Simulation summary

Crystal & Symmetry & experimental value & Functional & Result \\
\hline
wurtzite cadmium(II) selenide & #186 & a = 6.05 Å & vdW-DF3-opt2 & lattice constant a 4.334 Å; lattice constant c 7.088 Å \\
lanthanum dititanate & #4 & a = 7.809, b = 5.546, c = 13.014 Å (powder diffraction, on the paper's own axes) & DFT (PBEsol) & lattice constant a 7.740 Å; lattice constant b 5.513 Å; lattice constant c 13.009 Å \\
ytterbium hexaboride & #221 & a = 4.143 Å (CaB6 type) & LAK & lattice constant a 4.129 Å \\
Heusler Co2MnSi & #225 & a = 5.646 Å (powder X-ray diffraction) & revPBE & lattice constant a 5.659 Å \\
zircon-type yttrium orthoarsenate & #141 & a = 7.046, c = 6.289 Å (single crystal, single-crystal X-ray diffraction) & DFT (PBEsol) & lattice constant a 7.051 Å; lattice constant c 6.273 Å \\
La4Cu6MnS10 & #2 & - & PBE0 & lattice constant a 6.642 Å; lattice constant b 7.309 Å; lattice constant c 8.804 Å; cell angle α 83.51 degrees; cell angle β 74.52 degrees; cell angle γ 89.93 degrees \\
zirconium dodecaboride & #225 & a = 7.408 Å & r²SCAN+D4 & lattice constant a 7.374 Å \\
B33 HfPt & Cmcm & - & MS2 & lattice constant a 3.335 Å; lattice constant b 10.223 Å; lattice constant c 4.263 Å \\
chalcopyrite cadmium tin diarsenide & - & a = 6.094, c = 11.918 Å (chalcopyrite, x-ray diffraction) & MS2 & lattice constant a 6.132 Å; lattice constant c 12.058 Å \\
rhombohedral bismuth(III) iodide & - & a = 7.498 Å (BiI3 type) & r²SCAN+rVV10 & lattice constant a 7.550 Å; lattice constant c 20.871 Å \\
celestine (strontium sulphate) & - & a = 8.36, b = 5.352, c = 6.858 Å (diffraction, on the paper's own axes) & RPBE & lattice constant a 8.605 Å; lattice constant b 5.598 Å; lattice constant c 7.100 Å \\
C1b MnPtSn & - & a = 6.264 Å (diffraction) & DFT (r2SCAN) & lattice constant a 6.206 Å \\